monoclinic Eu<sub>2</sub>SiO<sub>4</sub> (space group P2<sub>1</sub>/c, no. 14)
functional: r2SCAN shifted to the HSE06 gap
n(0): 1.95
optical dielectric constant: 3.79
RI at 589 nm: 2.03
long-wavelength birefringence: 0.030
birefringence value (Δn) at λ = 589 nm: 0.043
direct absorption edge (α = 1 μm⁻¹): 2.96 eV
measured: refractive index 1.915 (at 589 nm, greatest principal value, 295 K, interference microscopy on immersed wedges)

triclinic GaC<sub>4</sub>N<sub>2</sub>H<sub>4</sub>I<sub>3</sub> (space group P-1, no. 2)
functional: r2SCAN+rVV10 shifted to the HSE06 gap
n(0): 1.90
optical dielectric constant: 3.61
RI at 589 nm: 1.97
long-wavelength birefringence: 0.178
birefringence value (Δn) at λ = 589 nm: 0.218
Abbe number (ν<sub>d</sub>): 17

tetragonal BiCa<sub>2</sub>Cs<sub>2</sub>Sb (space group P4mm, no. 99)
functional: r2SCAN+rVV10 shifted to the HSE06 gap
n(0): 2.54
optical dielectric constant: 6.44
RI at 589 nm: 3.15
long-wavelength birefringence: 0.003
birefringence value (Δn) at λ = 589 nm: 0.001
direct absorption edge (α = 1 μm⁻¹): 2.17 eV

triclinic Fe<sub>2</sub>NiKBr<sub>8</sub> (space group P1, no. 1)
functional: r2SCAN+U+rVV10 shifted to the HSE06 gap
n(0): 2.00
optical dielectric constant: 3.99
RI at 589 nm: 2.13
long-wavelength birefringence: 0.041
birefringence value (Δn) at λ = 589 nm: 0.054
direct absorption edge (α = 1 μm⁻¹): 1.66 eV

orthorhombic CoLaS<sub>3</sub> (space group Pnma, no. 62)
functional: r2SCAN shifted to the HSE06 gap
n(0): 3.56
optical dielectric constant: 12.7
RI at 589 nm: 3.54
long-wavelength birefringence: 0.561
birefringence value (Δn) at λ = 589 nm: 0.112
direct absorption edge (α = 1 μm⁻¹): 1.16 eV

monoclinic Fe<sub>2</sub>Ba<sub>3</sub>O<sub>8</sub> (space group C2/m, no. 12)
functional: r2SCAN+U shifted to the HSE06 gap
n(0): 2.25
optical dielectric constant: 5.08
RI at 589 nm: 2.64
long-wavelength birefringence: 0.138
birefringence value (Δn) at λ = 589 nm: 0.559
direct absorption edge (α = 1 μm⁻¹): 1.93 eV

monoclinic VSnF<sub>4</sub> (space group C2/c, no. 15)
functional: r2SCAN+U shifted to the HSE06 gap
n(0): 1.76
optical dielectric constant: 3.11
RI at 589 nm: 1.84
long-wavelength birefringence: 0.026
birefringence value (Δn) at λ = 589 nm: 0.036
direct absorption edge (α = 1 μm⁻¹): 2.34 eV

orthorhombic MnBaCsO<sub>4</sub> (space group Pnma, no. 62)
functional: r2SCAN+U shifted to the HSE06 gap
n(0): 1.92
optical dielectric constant: 3.68
RI at 589 nm: 1.97
long-wavelength birefringence: 0.009
birefringence value (Δn) at λ = 589 nm: 0.014
Abbe number (ν<sub>d</sub>): 22